Computed values

When a sheet of Au2ZnSiS4 is calculated with PBEsol, the electron affinity χ is 3.5 eV.

In the lab, unstrained ZnSiO3 (amorphous) shows a density of 3.86 g/cm³ (glass). When zinc metasilicate in R32 (+2% biaxial strain in the (0001) plane) is calculated with PBE, the a-axis lattice constant is 5.070 Å, the unit-cell parameter c is 12.78 Å, the ρ is 4.955 g/cm3, the ⟨dNN⟩ is 1.869 Å, the shortest bond length from Si to its first coordination sphere is 1.818 Å and the d_max from Si to its first coordination shell is 1.872 Å.

We ran PBE on AlOs3YSi in P63/mmc and found that its formation energy is -0.3 eV per atom.

When CuHfN2 in P3m1 (-1.5% uniaxial strain along [0001]) is calculated with PBE, the volume is 12 Å3/atom.

When Ta2LiKO6 in Pmm2 (+0.8% uniaxial strain along [010]) is calculated with PBE (remark: doubtful), the hole effective mass (harmonic mean over directions) is 1.701 m0.

When SnTiSrBaO6 in Pmmm (+2.4% biaxial strain in the (100) plane) is calculated with LDA, the volume is 13 Å3/atom.

In experiments on BaBiO3 (C2/m), the volume is 16.51 Å³/atom (diffraction). When monoclinic barium bismuthate in C2/m is calculated with PBE, the volume is 17 Å3/atom.

When a sheet of cobalt(II) bromide is calculated with r2SCAN+rVV10 (remark: not the ground state; doubtful), the magnetization M is 1.0 μB per atom.

When gallium phosphide in P-6m2 is calculated with PET-MAD-S 1.6 (machine-learned potential), the relative energy E_rel (reference: R-3m structure) is 529.4 meV atom⁻¹.

We ran AM05 on Ti3NbC4 in Pmmm (+2.4% biaxial strain in the (001) plane, other dimensions held) (remark: doubtful: the k-mesh, or the interpolation on it, may be too coarse) and found that its DOS within ~0.2 eV of EF is 0.257 states/eV per atom.

We ran LDA on a sheet of ReSSe and found that its DOS within ~0.2 eV of EF is 0.528 states/eV per atom.

Experiment gives LiCl (Fm-3m) a highest zone-centre phonon of 201 cm⁻¹ (film, far-infrared transmission). We ran PBEsol on B1 lithium chloride (-2% biaxial strain in the (001) plane) (remark: without LO-TO splitting) and found that its ω_max(Γ) is 251 1/cm.

When Ni6Ca2P5 in I4/mmm is calculated with PBEsol, the DOS within ~0.4 eV of EF is 0.548 states/eV per atom.

We ran r²SCAN on Al3ScO6 in R3 and found that its conduction-band effective mass is 2.66 m0.

When ordered Hf0.5Zr0.5C in Fd-3m is calculated with PBE (remark: doubtful: it includes the strain energy of another functional's geometry), the formation energy is -1.0 eV per atom.

When a sheet of Zr2Se3S3 (-1% biaxial strain in its plane) is calculated with PET-MAD-S 1.6 (machine-learned potential), the strain energy is 1.672 meV atom⁻¹ and the mean normal membrane stress (tension positive) is -1.077 N/m.

We ran PBEsol on lithium chromium titanate in Imma (remark: doubtful) and found that its hole effective mass (harmonic mean over directions) is 2.763 m0.

We ran MEAM (force field) on Fe4CoNi in Pm (remark: without LO-TO splitting) and found that its ω_max(Γ) is 297 1/cm.

We ran LDA on ordered AlP0.5As0.5 in P3m1 (+2% biaxial strain in the (0001) plane) and found that its volume is 22 Å3/atom.

Measurements on unstrained Au3Rb3Sb2 (R-3m) find a = 6.443, c = 21.69 Å (diffraction). When Au3Rb3Sb2 in R-3m (-0.75% uniaxial strain along [0001]) is calculated with PBE, the a-axis lattice constant is 6.682 Å, the unit-cell parameter c is 21.82 Å, the ρ is 6.441 g/cm3, the ⟨dNN⟩ is 3.082 Å, the shortest bond length from Sb to its first coordination sphere is 2.682 Å and the d_max from Sb to its first coordination shell is 2.682 Å.

We ran PBEsol on magnesium germanium nitride in P3m1 (-1% biaxial strain in the (0001) plane) and found that its strain energy is 2.549 meV atom⁻¹ and its half-trace of the in-plane stress tensor (compression negative) is -3.308 GPa.

We ran r²SCAN on Pb3SnHf2O9 in P4/mmm (remark: doubtful: it includes the strain energy of another functional's geometry) and found that its formation energy is -2.3 eV per atom.

When Nb2CN in P-3m1 is calculated with PBE, the frequency of the lowest Γ-point optical mode (negative values denote imaginary frequencies) is 160.8 1/cm.

We ran PBE on SnMg4GeSi2N8 in P1 (+0.75% uniaxial strain along [100]) and found that its volume is 12 Å3/atom.

Measurements on CuI (F-43m) find a hole mass of 1.4 m_e (γ). When gamma-CuI in F-43m is calculated with GFN1-xTB (tight binding), the hole effective mass (harmonic mean over directions) is 0.826 m0.

We ran LDA on PdCo3Fe4 in P4/mmm (P4/mmm order with 50% unlike pairs) and found that its volume is 11 Å3/atom.

When MoW2Si6 in C222 (+1% biaxial strain in the (001) plane) is calculated with PBE, the d_max from Si to its first coordination shell is 2.726 Å and the εzz (z normal to the (001) plane) is -0.643 %.

We ran TPSS on Mn3SeO6 in R-3 and found that its magnetization M is 1.3 μB per atom.

When Al5N2Sb2As in C2 (on the lattice of Ga5N2Sb2As) is calculated with r²SCAN, the calculated minimum direct band gap is 0.665 eV.

We ran PBEsol on Hf4CN3 in Cmmm (+3% uniaxial strain along [100]) and found that its d_max from Hf to its first coordination shell is 2.304 Å and its strain averaged over the two transverse directions is -0.695 %.

We ran PBE on AlBN2 in P3m1 (-4.5% biaxial strain in the (0001) plane) and found that its low-frequency dielectric constant is 9.

When Zn2Pt in Fm-3m is calculated with PET-MAD-S 1.6 (machine-learned potential), the compression modulus is 112 GPa.